At the rev-vdW-DF2 level, WMoSe₄ in P6̄m2 (P6̄m2 ordered phase, 50% dissimilar pairs) shows a formation energy of -0.6 eV/atom. According to r2SCAN, Ba₂InO₃F in P4/nmm has a formation energy of -2.8 eV/atom. At the LDA level, NaHg in R3̄m (remark: doubtful: it includes the strain energy of another functional's geometry) shows a formation energy of -0.2 eV/atom. As measured, NaHg (Cmcm) has a formation enthalpy of -47.3 kJ/mol (powder, 291 K, calorimetry). At the LAK level, Pd₃Ga₇ in Im3̄m (remark: doubtful: it includes the strain energy of another functional's geometry) shows a formation energy of -0.3 eV/atom. According to PBEsol, NbCo₃Al₂ in P4/mmm has a formation energy of -0.5 eV/atom. According to RPA@r2SCAN, ZrScB₄ in P6/mmm has a formation energy of -1.0 eV/atom. According to HSE06, Sr₂AgCd in P2₁/m has a formation energy of -0.3 eV/atom. According to MACE-MPA-0 (machine-learned potential), AgInSb in I4mm has a formation energy of 0.1 eV/atom. According to r2SCAN+SOC, Nb₅Sn in Cmmm has a formation energy of -0.1 eV/atom. At the TPSS level, cesium nitrite in P3₁21 shows a formation energy of -0.9 eV/atom. Experimentally, CsNO2 (cubic, Pm-3m) has a formation enthalpy of -369.4 kJ/mol (298 K). At the PBEsol level, Ca₈Pt in Fm3̄m shows a formation energy of -0.2 eV/atom. According to MS-PBEl, Hf₅Mo₄Fe in P4/mmm (remark: doubtful: it includes the strain energy of another functional's geometry) has a formation energy of 0.0 eV/atom. At the SevenNet-0 (machine-learned potential) level, Sr₂MgBi₂ in Cmc2₁ shows a formation energy of -0.8 eV/atom. According to SCAN+rVV10, CsMgIrCl6 in P312 has a formation energy of -1.6 eV/atom. At the r2SCAN level, CoPt₃Ni₂Ti₃ in Imm2 shows a formation energy of -0.1 eV/atom. At the HSE06 level, CaCu₂Sn₂ in C2/m (remark: doubtful: it includes the strain energy of another functional's geometry) shows a formation energy of -0.3 eV/atom. At the r2SCAN level, SrCa₂Pt₉ in R3̄m (remark: doubtful: it includes the strain energy of another functional's geometry) shows a formation energy of -0.8 eV/atom. At the RPA@PBEsol level, Sc₂MnAg in P4/mmm (remark: doubtful: it includes the strain energy of another functional's geometry) shows a formation energy of -0.1 eV/atom. According to PET-OMat-S (machine-learned potential), Zr₂Ni₂Cu in C2/c has a formation energy of -0.4 eV/atom. At the r2SCAN level, HfTi₃O₈ in C2/m shows a formation energy of -3.5 eV/atom. According to BEEF-vdW, NbNi₈ in I4/mmm (remark: doubtful: it includes the strain energy of another functional's geometry) has a formation energy of -0.1 eV/atom. At the PET-OMat-S (machine-learned potential) level, TaNbRu₄ in P3̄m1 shows a formation energy of -0.1 eV/atom. At the LDA level, VWS2Se2 in P-3m1 (remark: doubtful) shows a formation energy of -0.9 eV/atom. At the SevenNet-0 (machine-learned potential) level, Ca₃GeO₅ in I4/mcm shows a formation energy of -2.6 eV/atom. According to PBEsol, Au5GaP in P4/mmm has a formation energy of 0.0 eV/atom. At the HSE06 level, HfZrCo₂Cu₂Zn₂ in P4̄m2 (remark: doubtful: it includes the strain energy of another functional's geometry) shows a formation energy of -0.3 eV/atom. At the r2SCAN level, BaYCrNiO5 in P4mm shows a formation energy of -2.6 eV/atom. At the PBEsol level, Mg₄Ta₂O₉ in P321 shows a formation energy of -2.8 eV/atom. At the LDA level, CaZn in P4/mmm (remark: doubtful: it includes the strain energy of another functional's geometry) shows a formation energy of -0.2 eV/atom. According to MACE-MPA-0 (machine-learned potential), V₃Hf₂Ta₃C₈ in P2/m has a formation energy of -0.7 eV/atom. At the PBEsol level, NbMn₄Co in F4̄3m shows a formation energy of 0.0 eV/atom. At the PBEsol level, HfPdNi₂Si₄ in Pm shows a formation energy of -0.5 eV/atom.